| Compound | Space group | System | Functional | Remark | Result | experiment |
|---|---|---|---|---|---|---|
| monoclinic KBiHf2O6 | C2/m, #12 | - | PBEsol+U | - | hole effective mass (harmonic mean over directions) 0.690 m0 | - |
| tetragonal Pb2ZrTiO6 | P4/mmm, #123 | - | PBE0 | - | calculated E_g 3.56 eV | - |
| double perovskite Ba2CaWO6 | Fm-3m, #225 | (001) in-plane biaxial strain of -1.6% | PET-MAD-S 1.6 (machine-learned potential) | - | energy difference ΔE with respect to the unstrained lattice 7.043 meV/atom; avg. in-plane stress (+ = tension) -4.887 GPa | - |
| rhombohedral La5Fe6Co13 | R-3m, #166 | - | GGA-PBE | - | V/N 15.3 Å³ per atom | - |
| zinc-blende GaSb | - | - | PBE+D3(BJ) | - | Voigt–Reuss–Hill shear modulus 29.80 GPa; Young's modulus (Voigt–Reuss–Hill average) 74.28 GPa; C11 76.75 GPa; C12 34.80 GPa; C44 37.71 GPa; VRH Poisson's ratio 0.246 | shear modulus 34.2 GPa (isotropic average of measured elastic constants), Young's modulus 76 GPa (sphalerite), C11 88.5 GPa (single crystal, 298 K, adiabatic), C12 40.23 GPa (single crystal, 300 K), C44 43.16 GPa (298 K, ultrasonic wave velocities), Poisson's ratio 0.3 (sphalerite) |
| tetragonal PbHg4Se5 | I4/mmm, #139 | external pressure of 3 GPa | LDA | - | near-Fermi-level density of states (DOS, window half-width ≈ 0.2 eV) 0.432 states/eV per atom | - |
| hexagonal TaMoS4 | P-6m2, #187 | (0001) in-plane biaxial strain of +1% | PBE+D3(BJ) | - | ε_⊥ (normal to the (0001) plane) -0.236 % | - |
| tetragonal ordered Al0.75Ga0.25Te | I422, #97 | external pressure of 1.5 GPa | LDA | - | V/N 25.4 Å³ per atom | - |
| Gd2GaAlO6 | C2/m | - | MACE-MPA-0 (machine-learned potential) | without LO-TO splitting | highest phonon wavenumber at q = 0 (without LO–TO splitting) 673 1/cm | - |
| rhombohedral Bi2Te3 | R-3m, #166 | - | LDA | - | Voigt–Reuss–Hill shear modulus 27.90 GPa; Young's modulus (Voigt–Reuss–Hill average) 70.55 GPa; C11 87.81 GPa; C12 23.48 GPa; C13 38.87 GPa | shear modulus 18 GPa (polycrystal, 300 K, resonant ultrasound), Young's modulus 32 GPa, C11 68.47 GPa (single crystal, 300 K), C12 21.77 GPa (single crystal, 300 K), C13 27 GPa (280 K, ultrasound) |
| Cd3MnS4 | Amm2 | - | PET-OMat-S (machine-learned potential) | - | V/N 25.0 Å³ per atom | - |
| hexagonal Ta2HfN3 | P-6, #174 | constrained to the Ta2NbN3 lattice | SCAN | - | near-Fermi-level density of states (DOS, window half-width ≈ 0.2 eV) 0.214 states/eV per atom | - |
| monoclinic Ga2InBN4 | Pm, #6 | - | GGA-PBEsol | - | cell parameter a 5.120 Å; lattice parameter b 3.115 Å; c-axis lattice parameter 5.419 Å; crystallographic density D_x 6.171 g/cm^3; average nearest-neighbour interatomic distance 1.778 Å; conventional-cell β 90.39 ° | - |
| tetragonal YHfRu2 | P4/mmm, #123 | - | PET-MAD-S 1.6 (machine-learned potential) | - | C44 37.93 GPa; VRH Poisson's ratio 0.315; polycrystalline longitudinal elastic wave velocity v_l 4.569 km s⁻¹; polycrystalline transverse sound velocity 2.373 km s⁻¹; Debye temperature (elastic) 299.9 K | - |
| Pt2Si | P-62m | +3% uniaxial strain along [1-100] | MACE-MPA-0 (machine-learned potential) | - | energy difference ΔE with respect to the unstrained lattice 1.003 meV/atom; uniaxial stress (tension positive) 1.232 GPa | - |
| cubic Y2O3 | - | (001) in-plane biaxial strain of +2.4% | HSE06@PBE | - | calculated E_g 5.53 eV | unstrained Y2O3 (cubic, Ia-3): band gap 5.6 eV |